Computed values

Within hybrid DFT (HSE06), Ca3CdO4 (space group Pm-3m) (remark: doubtful: it includes the strain energy of another functional's geometry) is found to have an E_f of -2.52 eV atom⁻¹. Cd5Se4Te (space group R3m) was studied in Stillinger-Weber (force field), where its K0 equals 50 GPa. hafnium cobalt nitride (Hf2CoN) (space group Cmcm) (-0.8% uniaxial strain along [010]) was studied in DFT (r2SCAN) (remark: without LO-TO splitting), where its ω_max(Γ) equals 493 cm^-1. Within SevenNet-0 (machine-learned potential), ClF2Rb (space group R-3m) (remark: doubtful: it relaxed to a cell whose proportions differ from the given one's by over 8%) is found to have a cell volume per atom of 27.4 A^3/atom. LiCdInSe3 (space group Cm) (+2.4% biaxial strain in the (001) plane, other dimensions held) was studied in DFT-PBEsol, where its lowest q = 0 optical phonon frequency ν_opt (minus sign if imaginary) equals 48.06 cm^-1. TiTaMo2 intermetallic (space group F-43m) was studied in DFT-PBEsol, where its elastic stiffness constant C44 equals 58.31 GPa, its νH equals 0.359, its isotropic aggregate VP equals 5.284 km/s, its transverse sound velocity vt of the polycrystalline aggregate equals 2.478 km/s and its Debye temperature (elastic) equals 330.7 K. Within rVV10, Bi3SbS4Te2 (space group Pm) is found to have a K0 of 35 GPa. Within DFT-PBEsol, AuLi3 intermetallic (space group Pm-3m) is found to have a density of electronic states g(E) within roughly 0.2 eV on either side of the Fermi level of 0.325 states/eV per atom. Sc5Co4Ni intermetallic (space group P4/mmm) was studied in hybrid DFT (HSE06), where its lowest q = 0 optical phonon frequency ν_opt (minus sign if imaginary) equals 76.44 cm^-1. Within DFT-PBEsol, aluminum gallium nitride (AlGa5N6) (space group R3) is found to have an orientationally averaged refractive index in the long-wavelength limit of 2.361 and an optical anisotropy Δn (ne − no) of 0.038. AgAuIn2Bi2 (space group F222) was studied in PET-MAD-S 1.6 (machine-learned potential), where its lowest q = 0 optical phonon frequency ν_opt (minus sign if imaginary) equals 14.24 cm^-1. Within DFT (LDA), GaPSiS (space group P3m1) is found to have a directionally averaged hole effective mass (harmonic mean) of 0.395 mₑ. AsLaOZn (space group R-3m) was studied in hybrid DFT (HSE06), where its cell volume per atom equals 19.5 A^3/atom. AgAl2O3I (space group Cm) was studied in DFT (r2SCAN), where its cell volume per atom equals 16.0 A^3/atom. WNi4 (space group I4/m) was studied in r2SCAN+rVV10, where its cell volume per atom equals 11.3 A^3/atom. Experiment gives it a volume of 11.67 Å³/atom (diffraction). C3Si2Zr (space group Imm2) (-1.2% biaxial strain in the (100) plane) was studied in r2SCAN-L, where its calculated band-gap energy equals 0.45 eV. Ag2BrCl3 (space group Pm) was studied in rVV10, where its density of electronic states g(E) within roughly 0.4 eV on either side of the Fermi level equals 0.650 states/eV per atom. Within PBEsol+DMFT, TiMn2Ga (space group Fm-3m) (+2.4% biaxial strain in the (001) plane, other dimensions held) is found to have a calculated band-gap energy of 0.00 eV. lanthanum aluminum indium oxide (LaAlIn2O6) (space group R-3) was studied in DSH, where its calculated band-gap energy equals 5.48 eV. Within r2SCAN+D3(BJ), FrAgCu2Se2 (space group C2/m) is found to have a calculated minimum direct band gap of 1.805 eV. lanthanum manganese silicide (LaMn2Si2) (space group I4/mmm) was studied in LAK, where its net spin moment equals 1.58 μB/atom. Experimentally, LaMn2Si2 (I4/mmm) has a saturation moment per atom of 0.616 μB (ThCr2Si2 type, powder, 4.2 K, at 20 kOe, Faraday method). Within MACE-MPA-0 (machine-learned potential), Zr4NiCu intermetallic (space group P4/mmm) is found to have a K0 of 118 GPa. Within DFT (r2SCAN), cesium rubidium bromide (CsRbBr2) (space group P-6m2) (3 + 3 superlattice) is found to have a direction-averaged optical dielectric constant of 2.445, an orientationally averaged refractive index in the long-wavelength limit of 1.564 and an optical anisotropy Δn (ne − no) of 0.031. C2GaKO6 (space group R-3) was studied in DFT-PBEsol, where its calculated minimum direct band gap equals 4.663 eV.